DFT results

## PdIrGeSi [Cmmm]
DFT-PBEsol results
theoretical E_g: 0.0 eV

## η-AuSn4 [Ccce]
r2SCAN+SOC results
volume: 25 Å^3/atom
measured: AuSn4 (Aea2): volume 24.84 Å³/atom (diffraction)

## lanthanum manganese cobalt silicide (La₂MnCoSi₆) [No. 38]
r2SCAN+rVV10 results
volume: 17 Å^3/atom

## ZnSiAsP [I212121]
DFT (r2SCAN) results
mean bond length at the As site for 4-fold coordination: 2.391 angstrom

## intermetallic HfTiRu₂ [No. 225], under biaxial strain of +2.4% in the (001) plane
DFT (r2SCAN) results
remark: without LO-TO splitting
highest phonon wavenumber at q = 0 (without LO–TO splitting): 240 1/cm

## magnesium cadmium sulfide (MgCd₄S₅) [No. 160], under biaxial strain of -2.4% in the (11-20) plane
PET-MAD-S 1.6 (machine-learned potential) results
volume: 24 Å^3/atom

## AgLiCdSiS₄ [No. 82]
MACE-MPA-0 (machine-learned potential) results
enthalpy of formation: -0.7 eV atom⁻¹

## titanium niobium ruthenium nitride (TiNb₂RuN₂) [No. 44]
DFT (r2SCAN) results
electronic DOS in a window of about ±0.2 eV centered on the Fermi energy: 0.460 states/eV per atom
intraband plasma frequency ω_p (isotropic average): 2.778 eV
bulk resistivity × MFP, directional mean: 19.07 10⁻¹⁶ Ω m²

## Au5Al [P4/mmm]
MS1 results
electronic DOS in a window of about ±0.2 eV centered on the Fermi energy: 0.288 states/eV per atom

## wolframite-type ScTaO₄ [No. 13], -3% uniaxial deformation along [010], cell otherwise fixed
DFT-PBEsol results
minimum optical phonon frequency ω_min at the Γ point (imaginary modes negative): 115.1 1/cm
orientationally averaged electronic relative permittivity ε_r,∞: 5.142
n_avg (long-wavelength limit, mean over directions): 2.268

## zinc cadmium oxide (ZnCd₃O₄) [No. 221]
DFT (LDA) results
volume: 12 Å^3/atom

## cubic HgF₂
DFT (LDA) results
volume: 14 Å^3/atom
measured: volume 14.17 Å³/atom (diffraction)

## cesium zinc bismuth fluoride (CsZnBiF₆) [No. 149], under biaxial strain of -1% in the (10-10) plane
DFT-PBEsol results
remark: without LO-TO splitting
highest phonon wavenumber at q = 0 (without LO–TO splitting): 428 1/cm

## InAl₄SbAs₄ [No. 44], under biaxial strain of +0.5% in the (001) plane
DFT-PBEsol results
remark: doubtful
static dielectric constant κ: 13

## TaTiSi2P2 [P4mm]
DFT (r2SCAN) results
electronic DOS in a window of about ±0.2 eV centered on the Fermi energy: 0.233 states/eV per atom
intraband plasma frequency ω_p (isotropic average): 3.743 eV
ω_p (basal plane): 4.350 eV
c-axis unscreened plasma energy: 2.047 eV
bulk resistivity × MFP, directional mean: 21.52 10⁻¹⁶ Ω m²
basal-plane ρλ: 16.54 10⁻¹⁶ Ω m²

## Cs3RbN6I2 [P4]
HSE06+BSE results
lowest direct exciton binding energy: 2.603 eV
lowest optically allowed excitonic transition energy: 4.458 eV
index of refraction n at a wavelength of 589 nm accounting for electron-hole attraction: 1.861

## intermetallic InBi [No. 216]
optPBE-vdW results
volume: 41 Å^3/atom
measured: InBi (P4/nmm): volume 29.88 Å³/atom (diffraction)

## nickel gallium germanide (Ni₄Ga₃Ge) [No. 123]
hybrid DFT (HSE06) results
theoretical E_g: 0.0 eV

## perovskite GdScO₃, +2% [100] uniaxial strain
DFT (r2SCAN) results
remark: without LO-TO splitting
highest phonon wavenumber at q = 0 (without LO–TO splitting): 653 1/cm
measured: unstrained GdScO3 (Pnma): highest zone-centre phonon 669 cm⁻¹ (single crystal, polarized Raman scattering at room temperature)

## yttrium zinc silicide (YZnSi) [No. 109]
DFT-PBEsol results
volume: 19 Å^3/atom

## CaMnRhP2 [I-4m2]
PBEsol+DMFT results
maximum long-time d-shell magnetic moment in the paramagnetic phase: 0.425 μ_B
largest instantaneous d-shell magnetic moment: 1.972 μ_B
mass enhancement factor: 1.357

## InGa₃P₃As [No. 38]
MACE-MPA-0+D3(BJ) (machine-learned potential) results
remark: without LO-TO splitting
highest phonon wavenumber at q = 0 (without LO–TO splitting): 362 1/cm

## BaLaZn2Ge2 [P-3m1], on the lattice of BaLaZn2Si2
HSE03 results
theoretical E_g: 0.0 eV

## Li₂SiSe₃ [No. 44], constrained to the Li₂GeSe₃ lattice
SG4 results
minimum optical phonon frequency ω_min at the Γ point (imaginary modes negative): 52.50 1/cm

## PbGe₂S₂Se [No. 36]
DFT-PBEsol results
orientationally averaged effective hole mass (harmonic average): 0.252 m_e

## CVMo [P2/m]
DFT (LDA) results
remark: doubtful: it includes the strain energy of another functional's geometry
mixing enthalpy with respect to P-3m1 CV₂ and P-3m1 CMo₂: -27.52 meV per atom

## molybdenum nitride (MoN) [No. 194], under biaxial strain of -2.4% in the (11-20) plane
hybrid DFT (HSE06) results
volume: 9 Å^3/atom
measured: unstrained MoN (P63mc): volume 10.01 Å³/atom (diffraction)

## cobalt aluminum germanide (Co₂AlGe₂) [No. 164], constrained to the Co₂AlSi₂ lattice
DFT (r2SCAN) results
electronic DOS in a window of about ±0.2 eV centered on the Fermi energy: 0.295 states/eV per atom
intraband plasma frequency ω_p (isotropic average): 4.535 eV
ω_p (basal plane): 4.883 eV
c-axis unscreened plasma energy: 3.746 eV
bulk resistivity × MFP, directional mean: 14.05 10⁻¹⁶ Ω m²
basal-plane ρλ: 11.95 10⁻¹⁶ Ω m²

## intermetallic Sc₃VRu₄ [No. 123]
LAK results
theoretical E_g: 0.0 eV

## Al₄PAs₂Sb [No. 121], +1% [100] uniaxial strain
DD-RSH-CAM results
theoretical E_g: 1.8 eV

## vanadium sulfide (VS₂) [No. 186]
HSE06+D3(BJ) results
remark: doubtful
volume: 17 Å^3/atom

## intermetallic HfMoGa [No. 107]
DFT-PBEsol results
C13: 116.6 GPa
C33: 249.1 GPa
C44: 67.72 GPa
intraband plasma frequency ω_p (isotropic average): 3.409 eV
ω_p (basal plane): 2.701 eV
c-axis unscreened plasma energy: 4.502 eV